With revPBE, we obtain for Hf3SnO8 in P-43m (remark: doubtful) a hole mass (harmonic mean over directions) of 1.633 m_e.

With r²SCAN, we obtain for In4As3Sb in Amm2, #38 a volume of 30.0 Å³ per atom.

With PBE, we obtain for Cd2BaP2 in P-3m1, #164 (+1.6% biaxial strain in the (0001) plane) (remark: doubtful) a static permittivity of 25.4.

Calculations on SiGe2C in P-4m2 with PBE yield a density of states within about 0.2 eV of the Fermi level of 0.052 states/eV per atom.

With PBE, we obtain for VO2 (vanadium(IV) oxide) in I4/m, #87 a density of states within about 0.4 eV of the Fermi level of 0.488 states/eV per atom, a spin polarisation near the Fermi level of 93.17 % and a largest spin moment on one atom of 1.040 μB.

Calculations on Nb2YLaO8 in C2, #5 (+4.5% biaxial strain in the (010) plane) with WC yield a hole mass (harmonic mean over directions) of 1.727 m_e.

With PET-OMat-S (machine-learned potential), we obtain for Ti3ZrO8 in C222, #21 (+3% biaxial strain in the (010) plane) an energy relative to the unstrained cell of 18.41 meV/atom and a mean in-plane stress, positive in tension of 7.816 GPa.

With r²SCAN+rVV10, we obtain for Ga4PAs3 in Pc, #7 a volume of 21.9 Å³ per atom.

Calculations on IrRu in P4/mmm, #123 with PBEsol yield a resistivity times mean free path, ρλ (in the basal plane) of 3.855 10⁻¹⁶ Ω m² and a resistivity times mean free path, ρλ (along c) of 4.060 10⁻¹⁶ Ω m².

Calculations on AlGa3N4 in P-43m, #215 (+1% uniaxial strain along [111], other dimensions held) with PBE (remark: without LO-TO splitting) yield a top optical phonon of 670 cm⁻¹.

With rev-vdW-DF2, we obtain for Al2YInN4 in P-42m, #111 a calculated band gap of 1.22 eV.

With PBE, we obtain for copper cobaltite spinel (+0.8% biaxial strain in the (001) plane) a net moment of 0.14 μB per atom.

With PBEsol, we obtain for a 2D slab of WVS2Se2 a density of states within about 0.2 eV of the Fermi level of 0.583 states/eV per atom.

With rev-vdW-DF2, we obtain for Mn2PBr in P3m1, #156 a lattice constant a of 3.870 Å, a lattice constant c of 6.615 Å, a density of 4.273 g/cm³ and a mean distance to the nearest neighbour of 2.352 Å.

Calculations on cubic La2O3 in Ia-3 with PBEsol yield a mean electron mass of 0.64 electron masses.

With PBEsol, we obtain for GeSn2N4 in P21/m, #11 (-1.5% uniaxial strain along [001]) an energy relative to the unstrained cell of 1.268 meV/atom and a uniaxial stress, positive in tension of -1.585 GPa.

With r²SCAN, we obtain for orthorhombic copper germanium selenide in Imm2, #44 a volume of 21.6 Å³ per atom. Experiment gives Cu2GeSe3 (Cc) a volume of 21.48 Å³/atom (293 K, diffraction).

With PBE, we obtain for Co11Ru in Pmm2, #25 (-1% biaxial strain in the (001) plane) a lattice constant a of 2.496 Å, a lattice constant b of 12.04 Å, a lattice constant c of 4.402 Å, a density of 9.408 g/cm³, a mean distance to the nearest neighbour of 2.457 Å and a shortest distance from Co to its first shell of neighbours of 2.437 Å.

With LAK, we obtain for 4H-SnS2 in P63mc (remark: doubtful: it includes the strain energy of another functional's geometry) an energy of formation of -0.50 eV per atom. When SnS2 (P-3m1) is measured, the formation enthalpy is -154 kJ/mol (298 K).

With PET-OMat-S (machine-learned potential), we obtain for Co2GdGe2 in I4/mmm, #139 an energy of formation of -0.60 eV per atom.

Calculations on Ga2PBr in P4/mmm with SevenNet-0 (machine-learned potential) yield a volume of 21.0 Å³ per atom.

Calculations on Zr2TiGeO8 in Cm with r²SCAN yield a shortest distance from Ti to its first shell of neighbours of 1.815 Å and a longest distance from Ti to its first shell of neighbours of 2.366 Å.

Calculations on Sb4SeS in P-3m1, #164 with MACE-MPA-0 (machine-learned potential) (remark: doubtful: it includes the strain energy of another functional's geometry) yield an energy of formation of -0.11 eV per atom.

Calculations on TiO2 (titanium(IV) oxide) in P42/nmc, #137 (at 7.5 GPa) with HSE06 yield a calculated smallest direct gap of 3.948 eV. Experiment gives TiO2 (anatase, I41/amd) at ambient pressure a smallest direct gap of 3.5 eV.